{"compound": "MgHg₃ZnTe₅", "space_group": "R3m", "method": "r²SCAN", "calculated Eg^dir [eV]": 0.194}
{"compound": "TlSe-type KInS₂", "method": "HSE", "calculated Eg^dir [eV]": 3.311, "harmonic average of the effective mass of holes over crystal directions [m0]": 0.995}
{"compound": "Ag₃VTe₄", "space_group": "P4̄3m", "system": "biaxial ε∥ = +2%, (110) plane", "method": "AM05", "calculated Eg^dir [eV]": 0.543}
{"compound": "ordered ZnS₀.₅Se₀.₅", "space_group": "P3m1", "system": "4 GPa", "method": "LDA (VWN)", "calculated Eg^dir [eV]": 1.483}
{"compound": "Te₂O₃F₂", "space_group": "P1̄", "method": "rev-vdW-DF2", "calculated Eg^dir [eV]": 3.536}
{"compound": "SrHfNiAs2", "space_group": "I-4m2", "method": "HSE", "calculated Eg^dir [eV]": 0.725, "harmonic average of the effective mass of holes over crystal directions [m0]": 0.436}
{"compound": "SiGe3", "space_group": "R-3m", "method": "HSE", "calculated Eg^dir [eV]": 1.075}
{"compound": "zinc telluride", "space_group": "P6₄22", "system": "-2.4% axial strain in the [11̄00] direction", "method": "HSE", "calculated Eg^dir [eV]": 1.514, "measured": "unstrained ZnTe (zinc blende, F-43m): band gap 2.25 eV"}
{"compound": "AlBAs₂", "space_group": "P4̄m2", "system": "biaxial ε∥ = -1%, (100) plane", "method": "HSE12s", "calculated Eg^dir [eV]": 1.111}
{"compound": "CdPb₂Zn₂Se₅", "space_group": "R3m", "system": "lattice parameters set to CdHg₂Zn₂Se₅ values", "method": "HSE", "calculated Eg^dir [eV]": 1.663}
{"compound": "iridarsenite (iridium diarsenide)", "method": "mBJ", "calculated Eg^dir [eV]": 1.207}
{"compound": "ordered Cs₁.₅Rb₀.₅Te", "space_group": "P4̄m2", "system": "biaxial ε∥ = +0.75%, (001) plane", "method": "vdW-DF3-opt1", "calculated Eg^dir [eV]": 1.724}
{"compound": "KZnP", "space_group": "P6₃/mmc", "system": "lattice parameters set to RbZnP values", "method": "DD-RSH-CAM", "calculated Eg^dir [eV]": 1.410}
{"compound": "Cs₂NaInH₆", "space_group": "Fm3̄m", "system": "1.5 GPa", "method": "GW (G0W0@HSE06)", "calculated Eg^dir [eV]": 3.974}
{"compound": "MoSnS₄", "space_group": "I4̄", "system": "lattice parameters set to HfSnS₄ values", "method": "GGA-PBEsol", "calculated Eg^dir [eV]": 0.354}
{"compound": "sodium metaborate", "space_group": "C2/c", "system": "lattice parameters set to AgBO₂ values", "method": "PBEsol0", "calculated Eg^dir [eV]": 6.319}
{"compound": "strontium magnesium molybdenum oxide", "space_group": "P1̄", "method": "PBE0-1/3", "calculated Eg^dir [eV]": 5.063, "measured": "optical gap 2.7 eV (at room temperature, from the onset of optical absorption)"}
{"compound": "lanthanum sulfofluoride", "space_group": "P6₃/mmc", "method": "AM05", "calculated Eg^dir [eV]": 1.760, "measured": "LaSF (tetragonal, PbFCl type, P4/nmm): optical gap 3.0 eV (diffuse reflectance)"}
{"compound": "Cs₂KLaF₆", "space_group": "Fm3̄m", "method": "PBE0", "calculated Eg^dir [eV]": 8.815}
{"compound": "ordered Mg₀.₂₅Cd₀.₇₅Se", "space_group": "Pmm2", "method": "LDA+SOC", "calculated Eg^dir [eV]": 0.613}
{"compound": "NbNO", "space_group": "I41md", "method": "PBE0-1/3", "calculated Eg^dir [eV]": 3.839, "measured": "NbNO (P21/c): optical gap 2.1 eV (at an unstated temperature, on a film)"}
{"compound": "AlB2P2As", "space_group": "I-4m2", "system": "+3% biaxial strain in the (100) plane, other dimensions held", "method": "r²SCAN+D4", "calculated Eg^dir [eV]": 0.882}
{"compound": "platinum(II) sulfate", "space_group": "I4̄", "method": "GGA-PBEsol", "calculated Eg^dir [eV]": 1.826}
{"compound": "CuZn₂GaTe₄", "space_group": "I4̄2m", "method": "TASK", "calculated Eg^dir [eV]": 1.605}
{"compound": "Mg₂Zn₃STe₄", "space_group": "R3m", "method": "r²SCAN", "calculated Eg^dir [eV]": 1.762}
{"compound": "GaAl₂P₃", "space_group": "I4̄m2", "system": "2 GPa", "method": "LDA", "calculated Eg^dir [eV]": 1.699}
{"compound": "gallia", "space_group": "Pbcn", "method": "DD-r²SCANH", "calculated Eg^dir [eV]": 5.576, "measured": "Ga2O3 (β, C2/m): smallest direct gap 4.9 eV (ARPES)"}
{"compound": "InAl4P3As2", "space_group": "Imm2", "system": "-1.2% biaxial strain in the (001) plane", "method": "DD-r²SCANH", "calculated Eg^dir [eV]": 2.608}
{"compound": "CdZn₂S₂Se", "space_group": "C222", "system": "biaxial ε∥ = +0.5%, (001) plane", "method": "r²SCAN", "calculated Eg^dir [eV]": 1.402}
{"compound": "AlGa₃TiO₈", "space_group": "Cm", "system": "15 GPa", "method": "DD-PBE0+SOC", "calculated Eg^dir [eV]": 5.359}
{"compound": "Li₂CdSiSeTe₃", "space_group": "Cm", "method": "HSE", "calculated Eg^dir [eV]": 2.023}
{"compound": "Be₆S₅O", "space_group": "P31m", "system": "biaxial ε∥ = -0.8%, (0001) plane", "method": "mBEEF", "calculated Eg^dir [eV]": 4.396}